Volume, by material and method

SrV4O9 (P4/n)
- calculated, HSE06: 13.59 Å³/atom
- calculated, r2SCAN: 13.26 Å³/atom
- calculated, r2SCAN+rVV10: 12.68 Å³/atom
- calculated, r2SCAN+U: 13.28 Å³/atom
- calculated, r2SCANh: 13.2 Å³/atom
- experiment: 13.19 Å³/atom (diffraction)

monoclinic CaGa2O4
- calculated, r2SCAN: 13.22 Å³/atom
- calculated, HSE06: 13.38 Å³/atom
- calculated, r2SCANh: 13.15 Å³/atom
- experiment: 13.29 Å³/atom (diffraction)

ferroelectric RbH2PO4 (Fdd2)
- calculated, HSE06: 13.73 Å³/atom
- calculated, r2SCAN: 13.3 Å³/atom
- calculated, r2SCAN+rVV10: 12.9 Å³/atom
- experiment: 13.04 Å³/atom (diffraction)

C8H12Br2Se (C2/c)
- calculated, r2SCAN+rVV10: 10.43 Å³/atom
- experiment: 10.73 Å³/atom (100 K, diffraction)